formula, space group, case, lab value, method, remark, result
TaPt2Cu, P4/mmm, -, -, PET-OMat-S (machine-learned potential), without LO-TO splitting, highest-frequency Γ mode without LO–TO splitting 193 1/cm
Ca3SeO6, R-3, -, -, HSE06, -, electron effective mass 0.60 m0
V3Mo2, R-3m, -1.5% strain applied along the [11-20] axis, -, PBEsol, -, mean density of states in a window of roughly ±0.2 eV centred on E_F 0.820 states/eV per atom; E_strain 1.691 meV/atom; longitudinal stress in uniaxial tension (+) or compression (−) -2.889 GPa
LaIrSi, P213, at 2 gigapascals, LaIrSi (P213) at ambient pressure: a = 6.363 Å, r²SCAN, -, a-axis lattice constant 6.378 angstrom; density ρ 9.197 g/cm^3; average nearest-neighbor distance 2.588 angstrom; shortest Ir nearest-neighbour distance 2.326 angstrom; maximum first-shell bond length around iridium 2.326 angstrom; volume change -1.620 %
C4H12Cl2CuN20, P4nc, -, -, r2SCAN+D3(BJ), -, total magnetic moment per atom 0.0 μB per atom
Mo2FeB2, P4/mbm, -, volume 10.60 Å³/atom (diffraction), SevenNet-0 (machine-learned potential), -, atomic volume 11 Å³/atom
CH3Br, Cmc21, -, -, AFQMC, -, E_coh 3.408 eV atom⁻¹
LaTaO4, I41/amd, -, -, MACE-MPA-0 (machine-learned potential), -, elastic stiffness coefficient c44 28.13 GPa; Poisson's ratio from the Hill-averaged bulk and shear moduli 0.355; isotropic aggregate V_P 5.017 km s⁻¹; S-wave velocity of the polycrystalline material 2.375 km s⁻¹; Debye characteristic temperature from elastic data 310.6 K
PdInSn4, P4/mmm, -, -, HSE06, -, lowest zone-centre optic mode frequency (negative when imaginary) 41.22 1/cm
Sc5Ag4In, P4/mmm, (001) in-plane biaxial strain of +0.75%, -, vdW-DF3-opt1, -, theoretical bandgap 0.0 eV
TaNb2MoCo8, P3m1, at 5 GPa, -, rev-vdW-DF2, -, mean density of states in a window of roughly ±0.4 eV centred on E_F 1.493 states/eV per atom; near-E_F spin polarization -0.74 %; maximum site-projected spin moment 0.065 Bohr magnetons
Mo3Al, Fm-3m, same cell size and shape as Fe3Al, "unstrained Mo3Al (Pm-3n): band gap 0 eV (a metal, no gap)", HSE06, -, theoretical bandgap 0.0 eV
K2SeCl4I2, I4/mmm, -, -, LDA, -, atomic volume 28 Å³/atom
MnZnF4, P-1, -, -, r2SCAN+rVV10, not the ground state; doubtful: it includes the strain energy of another functional's geometry, heat of formation -2.8 eV atom⁻¹
Cd6STeSe4, C2/m, -, -, PET-MAD-S 1.6 (machine-learned potential), -, atomic volume 23 Å³/atom
Cd3SbI3, Pm, -, -, HSE06, -, theoretical bandgap 1.5 eV